First-principles data

Al3AuLa (I4mm), (100) facet, 6.5 Å slab / PBE (remark: doubtful: it includes the strain energy of another functional's geometry) / surface energy: 1.21 J/m2
Ti3VSi2Ge2 (Pmmm), Sn substituting for Ge, 1 in 8 / PBE / density of states within about 0.4 eV of the Fermi level: 0.700 states/eV per atom
TaSiAs (P4/nmm), (100) surface, 5.2 Å film / LDA (remark: doubtful: it includes the strain energy of another functional's geometry) / surface energy: 2.33 J/m2
ZnBe3S2Te2 (R3m) / PET-OMat-S+D3(BJ) (machine-learned potential) / shear modulus (Hill average): 42.44 GPa / Young's modulus (Hill average): 106.3 GPa / elastic constant C11: 132.8 GPa / elastic constant C12: 44.09 GPa / elastic constant C13: 34.20 GPa / elastic constant C33: 154.8 GPa
Fe2TeSO8F2 (C2) / PBE0 (remark: not the ground state) / net moment: 0.71 μB/atom
matlockite (PbFCl) (P4/nmm), (100) facet, 10.2 Å slab / HSE06@PBE / computed smallest direct gap: 4.631 eV; vs experiment: bulk PbFCl (P4/nmm): band gap 5.2 eV (single crystal, reflection spectroscopy)
BiSb3Se3Te3 (Pm) / PBE+D3(BJ) / computed band gap: 0.23 eV
α-Li2O, (110) facet, 8.2 Å slab / PW91 (remark: doubtful: it includes the strain energy of another functional's geometry) / surface energy: 0.93 J/m2